Calculated properties

When Fe3Pt (Pm-3m) is measured, the volume is 14.49 Å³/atom (diffraction). DFT (PBEsol) gives Fe<sub>3</sub>Pt [No. 139] a volume of 12 A^3/atom.